DFT results

Task: estimate the HSE result for layered hexagonal aluminum nitride.
Answer: calculated band gap 4.56 eV
As measured, AlN (wurtzite, P63mc) has a band gap of 6.2 eV (300 K, direct).

Task: estimate the PET-MAD-S 1.6 (machine-learned potential) result for Cs1 F6 Mg2 Rb1 (P4/mmm).
Answer: E<sub>form</sub> -3.52 eV/atom

Q: What does GLLB-SC give for Ge3 Si13 (Cm)?
A: The effective mass of electrons is 0.28 mₑ.

Q: What does GW (G₀W₀@LDA) give for KTaO3 (Pm-3m) (+2.4% biaxial strain in the (111) plane)?
A: The calculated band gap is 3.34 eV.
Measurements on KTaO3 (Pm-3m) find a band gap of 3.6 eV (n-type).

Q: What does GGA-PBE give for O4 Ti1 V1 (Cm) ((010)-plane biaxial strain: +2.4%)?
A: The mean atomic volume is 12.2 Å3/atom.

Q: What does PBE+D3(BJ) give for alpha-SnO (P4/nmm) (-0.8% biaxial strain in the (001) plane)?
A: The lattice parameter along the a axis is 3.807 Å, the unit cell dimension c is 4.773 Å, the crystallographic density D<sub>x</sub> is 6.468 g/cm³, the mean nearest-neighbor separation is 2.236 Å, the minimum first-shell coordination distance d<sub>min</sub> of Sn is 2.236 Å and the d<sub>max</sub> from Sn to its first coordination shell is 2.236 Å.
As measured, unstrained SnO (litharge type (B10), P4/nmm) has a = 3.796 Å. As measured, unstrained SnO (tetragonal, P4/nmm) has a density of 6.45 g/cm³ (298 K).

Q: What does PET-OMAD-S (machine-learned potential) give for 3R-copper aluminum oxide?
A: The mean atomic volume is 9.9 Å3/atom.
Experiment gives it a volume of 10.04 Å³/atom (diffraction).

Q: What does r2SCAN+D3(BJ) give for Ga2 In3 N5 (Cm) (+0.75% uniaxial strain parallel to [010])?
A: The calculated smallest valence-to-conduction band gap at the same k-point is 0.530 eV.

Q: What does DFT-LDA give for Ge4 Si3 Sn1 (Pmm2) ((001)-plane biaxial strain: +2%) (remark: without LO-TO splitting)?
A: The maximum zone-center phonon frequency (no LO-TO splitting) is 390 cm^-1.

Q: What does AM05 give for Au3 Sb2 Sn2 (Cm) (remark: doubtful: it includes the strain energy of another functional's geometry)?
A: The E<sub>form</sub> is -0.07 eV/atom.

Q: What does GGA-PBE give for Co1 Ge3 Hf1 Sc2 (Pnma)?
A: The lattice parameter along the a axis is 11.90 Å, the unit-cell edge length b is 3.991 Å and the unit cell dimension c is 10.27 Å.

Task: estimate the r2SCAN+D3(BJ) result for Mo4 S1 Se7 (Pm) (uniaxially strained by +2% along [100], zero transverse strain).
Answer: mean nearest-neighbor separation 2.499 Å, minimum first-shell coordination distance d<sub>min</sub> of Mo 2.416 Å and d<sub>max</sub> from Mo to its first coordination shell 2.554 Å